When Ca₂SnI₆ (space group C2/m) is calculated with r²SCAN+rVV10, the average Ca-site bond length (6 nearest neighbors) is 3.131 Å.
We ran r2SCAN on AuReO₄ (space group I-4) (remark: doubtful: it relaxed to a cell whose proportions differ from the given one's by over 8%) and found that its formation energy from the elements is -1.0 eV/atom.
When ScTi₂N₃ (space group Immm) is calculated with PBEsol, the formation energy from the elements is -2.0 eV/atom.
When Tl₃SbS₃ (space group R3m) is calculated with r2SCAN, the formation energy from the elements is -0.5 eV/atom.
When Y₄Te₃S₄ (space group C2/m) is calculated with LDA, the formation energy from the elements is -1.9 eV/atom.
We ran HSE06 on CdZn₃Se₂STe (space group Cm) and found that its average nearest-neighbor distance around S (CN = 4) is 2.456 Å and its average nearest-neighbor distance around Se (CN = 4) is 2.525 Å.
When Rb₂Mg₂PBi (space group P4mm) is calculated with r2SCAN, the D_calc is 4.083 g/cm3, the average nearest-neighbour interatomic distance is 3.058 Å, the unit cell dimension a is 4.723 Å, the c is 8.378 Å and the mean radius of the first coordination shell around the rubidium site is 3.809 Å.
When HfO2 (space group Pca21) is calculated with r2SCAN, the calculated smallest direct gap is 5.166 eV. Experimentally, HfO2 (monoclinic, P21/c) has a smallest direct gap of 5.61 eV (powder, 300 K, diffuse reflectance).
We ran PBEsol on Ba₄As₂HBr (space group R-3m) (remark: without LO-TO splitting) and found that its highest Γ-point phonon frequency is 574 cm-1.
When Mg₂Ti₂Pd (space group I4/mmm) is calculated with PET-OMAD-S (machine-learned potential), the compression modulus is 72 GPa.
We ran HSE06 on Cs2RbRhF6 (space group R-3) and found that its calculated energy gap is 4.7 eV.
When PbGe₁₃ (space group I-4m2) is calculated with GFN1-xTB (tight binding), the density of states within about 0.4 eV of the Fermi energy is 0.099 states/eV per atom.